Simulation summary

Within rVV10, Tl3SeCl (C2/m, #12) (using the Tl3SCl cell parameters) is found to have a calculated band-gap energy of 0.21 eV.
Within hybrid DFT (HSE06), Sc2AlIn (Fm-3m, #225) (using the Sc2ZnIn cell parameters) is found to have a DOS within ~0.2 eV of E_F of 0.378 states/eV per atom and an avg. Fermi velocity v_F of 4.112 10⁵ m/s.
Within PET-OMat-S (machine-learned potential), tungstia (WO3) (Pbcm, #57) (+0.75% uniaxial deformation along [100]) (remark: doubtful) is found to have a volume of 14.4 Å³/atom. When unstrained WO3 (P21/c) is measured, the volume is 13.22 Å³/atom (diffraction).
Ba2CaGaO (P4/mmm, #123) was studied in hybrid DFT (HSE06), where its volume equals 29.1 Å³/atom.
Within DFT (r2SCAN), MgZnTe2 (Pmc21, #26) is found to have a static ε_r of 8.8.
ScZn2 (P-3m1, #164) was studied in PET-OMAD-S (machine-learned potential) (remark: without LO-TO splitting), where its highest Γ-point phonon frequency equals 253 cm⁻¹.
Within PBEsol0, RbBe2F5 (C2, #5) is found to have a calculated minimum direct band gap of 10.30 eV.
BaCuGe (P-6m2) was studied in DFT (r2SCAN), where its mass density equals 5.826 g/cc, its average nearest-neighbor distance equals 2.799 angstrom, its lattice parameter a equals 4.238 angstrom, its length of lattice vector c equals 5.012 angstrom and its average nearest-neighbor distance at the 12-coordinate Ba site equals 3.502 angstrom.
Within MS-B86bl, YAuInAl4 (P4/mmm, #123) is found to have a volume of 20.0 Å³/atom.
Within DFT-PBEsol, In3GaAsSb3 (Pm, #6) (using the In3GaPSb3 cell parameters) (remark: without LO-TO splitting) is found to have a highest Γ-point phonon frequency of 218 cm⁻¹.
Within LAK, zincblende aluminium arsenide (F-43m, #216) (-1.5% uniaxial deformation along [110]) is found to have a calculated minimum direct band gap of 2.845 eV. Measurements on unstrained AlAs (zincblende, F-43m) find a smallest direct gap of 3.14 eV (300 K, transmission).
Mg2CdZnSe4 (Pmm2) was studied in vdW-DF3-opt1 (remark: doubtful), where its hole conductivity effective mass (directional harmonic mean) equals 0.370 mₑ.
Ca2In3GaTe8 (Pm, #6) (ε_biax = +3.6% in the (010) plane) was studied in GW (G0W0 from r2SCAN), where its calculated minimum direct band gap equals 1.975 eV.
Within DFT-PBEsol, Al6P2AsSb3 (P3m1, #156) is found to have a K_0 of 64 GPa.
Within DFT-PBEsol, K2NiF4-type dibarium stannate is found to have a static ε_r of 20.0.
hexagonal dipalladium silicide was studied in DFT (r2SCAN), where its formation energy equals -0.69 eV atom⁻¹. Measurements on Pd2Si (P-62m) find a formation enthalpy of -240.2 kJ/mol.
Ta2Nb3VN6 (P-6m2) was studied in DFT-PBEsol, where its formation energy equals -1.26 eV atom⁻¹.
InAl2GaAs2Sb2 (Pm, #6) (ε_biax = -1.5% in the (010) plane) was studied in DFT-PBEsol, where its lowest zone-centre optic mode frequency (negative when imaginary) equals 34.69 cm⁻¹.
Within PBEsol+DMFT, ZrNi2In (P63/mmc, #194) is found to have a max. long-lived d moment (PM state) of 0.060 μB, a maximum instantaneous local moment of a d shell of 1.015 μB and a mass enhancement m*/m of 1.195.
Ag2ZnGeS4 (I-42m) was studied in DFT (LDA), where its lowest zone-centre optic mode frequency (negative when imaginary) equals 49.91 cm⁻¹.
NaLiH4O2BrI (Pm, #6) was studied in hybrid DFT (HSE06), where its calculated band-gap energy equals 4.89 eV.
Within DFT (r2SCAN), Hf4AlSiC2 (P-6m2) (on the lattice of Ti4AlSiC2) is found to have a 300 K lattice-scattering resistivity in the basal plane of 13.95 uOhm cm, a phonon contribution to the c-axis resistivity at room temperature of 18.99 uOhm cm, a total EPC strength λ of 0.279 and an electron mean free path at room temperature of 10.21 nm.
SrPb5Te6 (C2/m, #12) (ε_biax = +4.5% in the (010) plane) was studied in DFT (r2SCAN), where its volume equals 37.6 Å³/atom.
Mo2Ge (P-31m, #162) was studied in hybrid DFT (HSE06) (remark: doubtful: it relaxed to a cell whose proportions differ from the given one's by over 8%), where its lowest zone-centre optic mode frequency (negative when imaginary) equals 36.93 cm⁻¹.
Hf3TiP4 (P3m1, #156) (pressure: 2.5 GPa) was studied in r2SCAN-L, where its DOS within ~0.2 eV of E_F equals 0.304 states/eV per atom.
Li2BeSnSe4 (I-4, #82) was studied in MACE-MPA-0 (machine-learned potential), where its volume equals 23.5 Å³/atom.
Ge2S3 (C2/m, #12) was studied in rVV10 (remark: doubtful: it relaxed to a cell whose proportions differ from the given one's by over 8%), where its single-crystal elastic constant C33 equals 45.35 GPa, its single-crystal elastic constant C44 equals 5.57 GPa and its ν_H equals 0.356. Experimentally, Ge2S3 (amorphous) has a Poisson's ratio of 0.244 (glass).
Within DFT-PBEsol, barium monotelluride (BaTe) (Pm-3m, #221) (pressure: 6 GPa) is found to have a calculated minimum direct band gap of 0.579 eV.
Within DFT-PBEsol, Sr2ZnCdO2Se2 (Cm) is found to have a K_0 of 58 GPa.
Within DFT-PBEsol, orthorhombic MgSiN2 (Pna21) (+2.4% uniaxial strain along [100], other dimensions held) is found to have a strain energy of 5.793 meV atom⁻¹ and a σ_uniaxial (tensile > 0) of 7.176 GPa.
AlPO4 (P21) (-2.4% biaxial strain in the (001) plane) was studied in hybrid DFT (HSE06), where its lowest zone-centre optic mode frequency (negative when imaginary) equals 47.89 cm⁻¹.
Within DFT-PBEsol, Zr2AuC (P63/mmc, #194) is found to have a DOS within ~0.2 eV of E_F of 0.842 states/eV per atom, a shear modulus (VRH average) of 57.97 GPa, an E_Hill of 155.0 GPa, a single-crystal elastic constant C11 of 243.5 GPa, a single-crystal elastic constant C12 of 105.7 GPa and a single-crystal elastic constant C13 of 123.0 GPa.